Simulation summary

As measured, GaAlO3 (alloy, R-3c) has a band gap of 6.45 eV (film, XPS energy-loss onset). hybrid DFT (HSE06) predicts that monoclinic GaAlO3 (C2/m) has a calculated bandgap of 5.14 eV.
hybrid DFT (HSE06) predicts that Rb3Ce2MgSe6 (C2/m) has a calculated bandgap of 0.25 eV.